Computed values

## wurtzite aluminum arsenide
PBE results
remark: doubtful: it includes the strain energy of another functional's geometry
formation energy: -0.48 eV/atom
experimental value: AlAs (F-43m): formation enthalpy -29 kcal/mol

## Sn4Ag3Au2Ni3 [P2/m]
BLYP results
formation energy: 0.14 eV/atom

## HfTiCN [P4/mmm]
PET-MAD-S 1.6 (machine-learned potential) results
formation energy: -1.55 eV/atom

## TiTa2Co9 [Cmmm]
PBE results
formation energy: -0.24 eV/atom

## Li3AlGa2S6 [C2]
PBE+D3 results
remark: doubtful: it includes the strain energy of another functional's geometry
formation energy: -1.01 eV/atom

## nickel monosilicide [Pmmn]
LDA results
remark: doubtful: it includes the strain energy of another functional's geometry
formation energy: -0.48 eV/atom
experimental value: NiSi (Pnma): formation enthalpy -86.3 kJ/mol

## CoFeTe2 [P-4m2]
LDA results
remark: doubtful: it includes the strain energy of another functional's geometry
formation energy: 0.01 eV/atom

## YInSc3AlN6 [Cm]
TPSS results
remark: doubtful: it includes the strain energy of another functional's geometry
formation energy: -1.40 eV/atom

## rhombohedral antimony selenide [R-3m], 2D form, 1 layer
PET-MAD-S 1.6 (machine-learned potential) results
remark: doubtful: it includes the strain energy of another functional's geometry
formation energy: -0.25 eV/atom

## IrCoW3Mo3 [R3]
PET-OMat-S (machine-learned potential) results
formation energy: 0.03 eV/atom

## titanium disulfide [P-3m1]
PET-OMAD-S (machine-learned potential) results
remark: doubtful: it includes the strain energy of another functional's geometry
formation energy: -1.37 eV/atom
experimental value: formation enthalpy -1.406 eV/atom (hexagonal, 298 K)

## BaTiTe3 [P63/mmc]
MACE-MPA-0 (machine-learned potential) results
formation energy: -1.11 eV/atom

## AlCu [P4/mmm]
PBE results
remark: doubtful: it includes the strain energy of another functional's geometry
formation energy: -0.14 eV/atom
experimental value: AlCu (C2/m): formation enthalpy -9.8 kcal/mol, or -0.212 eV/atom (298 K)

## LaSiGeNbO8 [I-4m2]
r2SCAN results
formation energy: -2.75 eV/atom

## HgPdCs2Cl6 [I4/mmm]
revTPSS results
remark: doubtful: it includes the strain energy of another functional's geometry
formation energy: -1.18 eV/atom

## AlGaSr [P-6m2]
PW91 results
remark: doubtful: it includes the strain energy of another functional's geometry
formation energy: -0.41 eV/atom

## Zn3SeTe2 [P3m1]
RPBE+D3 results
remark: doubtful: it includes the strain energy of another functional's geometry
formation energy: -0.47 eV/atom

## PdAuSn8 [C222]
MACE-MPA-0 (machine-learned potential) results
formation energy: -0.16 eV/atom

## In3NPAs [P3m1]
r2SCAN results
formation energy: -0.10 eV/atom

## Sc2Al2SiO8 [C2/m]
PBE results
remark: doubtful: it includes the strain energy of another functional's geometry
formation energy: -3.01 eV/atom

## MoNbS2Se2 [Pm]
rVV10 results
formation energy: -0.87 eV/atom

## orthorhombic zinc germanium nitride
PET-OMAD-S (machine-learned potential) results
formation energy: -0.34 eV/atom

## Ba2SeSO6 [Pm]
PBEsol results
formation energy: -2.16 eV/atom

## NiRuSi4 [P4/mmm]
PBEsol results
formation energy: -0.43 eV/atom

## Ni2Pt3Co3 [R3m]
r2SCAN results
remark: doubtful: it includes the strain energy of another functional's geometry
formation energy: 0.01 eV/atom

## NbTaK2O6 [Fm-3m]
rSCAN results
remark: doubtful: it includes the strain energy of another functional's geometry
formation energy: -2.85 eV/atom

## Hg2ZnCd9S12 [Cm]
PBE results
remark: doubtful: it includes the strain energy of another functional's geometry
formation energy: -0.59 eV/atom

## rock-salt titanium carbide [Fm-3m]
LDA results
remark: doubtful: it includes the strain energy of another functional's geometry
formation energy: -0.91 eV/atom
experimental value: formation enthalpy -184.1 kJ/mol (298.15 K, oxygen bomb calorimetry)

## sodium zinc antimonide [P4/nmm]
r2SCAN+D3(BJ) results
remark: doubtful: it includes the strain energy of another functional's geometry
formation energy: -0.40 eV/atom

## SnSc2GeSb2Te8 [C222]
r2SCAN results
remark: doubtful: it includes the strain energy of another functional's geometry
formation energy: -0.48 eV/atom

## D022-Ga3Ti
PBEsol results
formation energy: -0.44 eV/atom

## Zr3HfSi4S4 [I4mm]
PET-OMat-S+D3(BJ) (machine-learned potential) results
formation energy: -1.38 eV/atom